First-principles data

[PET-OMat-S (machine-learned potential)] monoclinic ordered Sn₀.₄Si₀.₆ (C2/m, monoclinic): atomic volume = 25.9 Å^3/atom
[DFT (PBEsol)] cubic Nb1 Ru2 (Fd3̄m, cubic): a-axis length = 7.137 Å, volumetric mass density = 10.78 g/cm³, average nearest-neighbor distance = 2.668 Å
[DFT (PBE)] MnFePtPd (Pmmm), at 5 GPa: total magnetic moment per atom = 0.00 Bohr magnetons per atom
[DFT (PBE)] rhombohedral Bi2 Fe1 O6 Ru1 (R3, rhombohedral), -1.6% axial strain in the [0001] direction (remark: doubtful): spin polarization near the Fermi level = 28.40 %, energy relative to the unstrained structure = -2.643 meV atom⁻¹
[DFT (PBE)] cubic indium(II) sulfide (InS) (F4̄3m, cubic): density of electronic states g(E) within roughly 0.2 eV on either side of the Fermi level = 0.585 states/eV per atom, average Fermi velocity = 4.601 10⁵ m/s
[r2SCAN+D3(BJ)] AgInTe2 (I-42d): C33 = 54.73 GPa, C44 = 19.70 GPa, Poisson's ratio (Voigt–Reuss–Hill average) = 0.357, vL (polycrystal) = 3.250 km s⁻¹, isotropic aggregate VS = 1.532 km s⁻¹, Debye temperature from elastic wave velocities = 159.3 K [experiment: longitudinal speed of sound 3.159 km/s (diamond-like, ceramic, ultrasonic resonance interference), transverse speed of sound 1.516 km/s (diamond-like, ceramic, ultrasonic resonance interference), Debye temperature 155.9 K (extrapolated to 0 K)]
[DFT-LDA] monoclinic Al1 B1 Ga1 Sb3 (Cm, monoclinic): atomic volume = 23.4 Å^3/atom
[DFT (r2SCAN)] orthorhombic ordered Cd₀.₄Zn₀.₆O (Imm2, orthorhombic): volumetric mass density = 6.178 g/cm³, average nearest-neighbor distance = 2.015 Å, a-axis length = 3.345 Å, b-axis lattice constant = 17.28 Å, lattice parameter c = 4.660 Å, avg. NN distance at the Cd site (4 neighbors) = 2.196 Å
[rev-vdW-DF2] rhombohedral silver(I) metaphosphate (AgPO₃) (R3m, rhombohedral): a-axis length = 5.510 Å, volumetric mass density = 4.538 g/cm³, average nearest-neighbor distance = 1.693 Å
[DFT (PBE)] Ta (Im-3m): atomic volume = 18.2 Å^3/atom [experiment: volume 18.06 Å³/atom (diffraction)]
[MACE-MPA-0 (machine-learned potential)] trigonal C1 Ge1 Sn1 Ti1 (P3m1, trigonal) (remark: doubtful: it relaxed to a cell whose proportions differ from the given one's by over 8%): C44 = 12.88 GPa, Poisson's ratio (Voigt–Reuss–Hill average) = 0.415, vL (polycrystal) = 4.128 km s⁻¹, isotropic aggregate VS = 1.575 km s⁻¹, Debye temperature from elastic wave velocities = 199.5 K
[DFT (PBEsol)] orthorhombic Co1 Fe14 Ni1 (Cmmm, orthorhombic), +2% isotropic strain within the (001) plane: maximum distance from Co to its first-shell neighbors = 2.473 Å, lattice strain perpendicular to the (001) planes = -1.445 %
[DFT (PBEsol)] PtCu3 (R-3m): E_f = -0.06 eV/atom [experiment: PtCu3 (Pm-3m): formation enthalpy -43.2 kJ/mol]
[DFT (r2SCAN)] orthorhombic O8 Si3 W1 (Pmm2, orthorhombic) (remark: doubtful: it includes the strain energy of another functional's geometry): E_f = -2.46 eV/atom
[MACE-MPA-0 (machine-learned potential)] trigonal Al2 N1 P1 (P3m1, trigonal): atomic volume = 15.2 Å^3/atom
[SCAN] trigonal Cd1 Pb1 Te2 (P3m1, trigonal): computed minimum direct band gap = 1.480 eV
[DFT (PBE)] Mg3ZnO4 (Pm-3m), +0.5% uniaxial strain along [110]: atomic volume = 9.8 Å^3/atom
[r2SCAN+SOC] tetragonal ordered AlP₀.₅Sb₀.₅ (P4̄m2, tetragonal): computed bandgap = 0.80 eV
[MACE-MPA-0 (machine-learned potential)] tetragonal Co1 Cu1 Mo9 Pt1 (P4mm, tetragonal) (remark: without LO-TO splitting): maximum zone-center phonon frequency (no LO-TO splitting) = 212 cm-1
[PET-OMat-S (machine-learned potential)] hexagonal ordered Ir₂Ge₀.₅Si₀.₅ (P6̄m2, hexagonal): atomic volume = 14.4 Å^3/atom
[HSE06@PBE] chalcopyrite AgGaS2 (I-42d): computed bandgap = 2.17 eV [experiment: band gap 2.7 eV]
[DFT (r2SCAN)] cubic Ag1 Au2 Ni1 (F4̄3m, cubic), with the lattice vectors of Cu₂NiAg: density of electronic states g(E) within roughly 0.2 eV on either side of the Fermi level = 0.340 states/eV per atom, average Fermi velocity = 8.266 10⁵ m/s, largest local magnetic moment (spin contribution) = 0.000 μB
[r2SCAN+D3(BJ)] orthorhombic Bi1 Cl2 Cu1 Se1 (Cmcm, orthorhombic), +2.4% biaxial strain in (001), no Poisson relaxation: energy relative to the unstrained structure = 5.564 meV atom⁻¹, mean biaxial stress (tension positive) = 1.731 GPa
[DFT (PBE)] rhombohedral Cd6 Hg1 Te7 (R3m, rhombohedral): atomic volume = 36.3 Å^3/atom